DD-RSH-CAM gives AgAlSe₂ (Fdd2) a calculated band gap of 2.68 eV. When AgAlSe2 (I-42d) is measured, the band gap is 2.5 eV. r²SCAN+D3(BJ) predicts that Br₃CF (Pnma) (at 6 GPa) has a lattice constant a of 7.481 Å, a lattice constant b of 8.938 Å, a lattice constant c of 5.991 Å, a density of 4.489 g/cm³, a mean distance to the nearest neighbour of 1.687 Å and a shortest distance from F to its first shell of neighbours of 1.340 Å. In experiments on Br3CF (Pnma), a = 8.493, b = 9.644, c = 6.227 Å (1.5 K, powder neutron diffraction, on the paper's own axes). DFT (r2SCAN) predicts that Ag₃Co₃W₂ (Amm2) (at 2.5 GPa) has a volume of 14.2 Å³ per atom. PET-MAD-S 1.6 (machine-learned potential) gives Sr4In2Zn6Sn3Ge5 (Fmm2) a bulk modulus of 53 GPa. PET-OMat-S (machine-learned potential) gives Mn₅NiRh₄ (P3m1) an elastic constant C44 of 108.4 GPa, a Poisson's ratio (Hill average) of 0.249, a longitudinal speed of sound in a polycrystal of 6.102 km/s, a transverse speed of sound in a polycrystal of 3.529 km/s and an elastic Debye temperature of 508.1 K. DFT (PBEsol) predicts that C₃CrTiW (P6̄m2) (P-6m2 order with 0% unlike pairs) has a net moment of 0.02 μB per atom. MS-PBEl predicts that AuCu₂GaS₄ (I4̄2m) has a density of states within about 0.2 eV of the Fermi level of 0.648 states/eV per atom. PET-OMAD-S (machine-learned potential) gives TlHgSbBr6 (P312) a lowest optical phonon at the zone centre (negative if imaginary) of 16.04 cm⁻¹.